Within r²SCAN, AlAu2Lu2 (Immm) is found to have a V/N of 21.2 Å^3/atom. δ′-Al3Li (Pm-3m) was studied in GGA-PBE, where its shear elastic modulus equals 43 GPa and its Young's modulus E equals 106 GPa. FeO (P21/m) was studied in r2SCAN+U, where its maximum atomic magnetic moment μ_max equals 3.30 μB, its magnetisation μ0M equals 0.00 T and its lowest energy among non-FM spin configurations, referenced to FM equals -75 meV per magnetic atom. Experiment gives FeO (Fm-3m) an ordered moment of 4.03 μB (for Fe, for the composition Fe₀.₉₉O, at 8 K, by neutron diffraction, on a powder). Within r²SCAN, As3Cd4Nd2Sb2 (R-3m) (remark: 4f moments left out) is found to have a net magnetization of 0.00 Bohr magnetons per atom. Cr2Fe2KO7 (P312) was studied in r2SCAN+U, where its net magnetization equals 0.00 Bohr magnetons per atom. Within r²SCAN, Br2Cs2I4Pd (I4/mmm) is found to have a density of 4.78 g/cm3, an energy relative to competing phases of 10 meV atom⁻¹ and a cohesion energy of 2.48 eV atom⁻¹. chromium trifluoride (Cmcm) was studied in r2SCAN+U, where its calculated E_gap equals 3.33 eV. Within r²SCAN, BaPbTeO6 (P312) is found to have a density of 6.29 g/cm3, an energy relative to competing phases of -27 meV atom⁻¹ and a cohesion energy of 4.33 eV atom⁻¹. O12SiTa4 (I-4) was studied in PET-OMAD, Reuss's bound at 300 K (on a structure that the potential relaxed and DFT didn't), where its Reuss bulk modulus at room temperature from a machine-learning interatomic potential equals 149 GPa. Within r²SCAN, La4NiPbSb3 (Immm) is found to have a V/N of 32.0 Å^3/atom. Within GGA-PBE, Cl4In2Mg (I-42d) is found to have a V/N of 33.0 Å^3/atom. F2Gd4O5 (R-3m) was studied in r²SCAN, where its heat of formation equals -3.91 eV atom⁻¹. Cs2Li3GaO4 (Ibam) was studied in HSE, where its calculated E_gap equals 5.49 eV. Within r²SCAN, rorisite (calcium chloride fluoride) (P4/nmm) is found to have a density of 3.06 g/cm3, an energy relative to competing phases of -28 meV atom⁻¹ and a cohesion energy of 4.94 eV atom⁻¹. Within r²SCAN, BH5Mg (P61) is found to have a r2SCAN high-frequency relative permittivity of 2.16. PbCdO3 (R-3) was studied in HSE, where its calculated Eg (direct) equals 1.17 eV.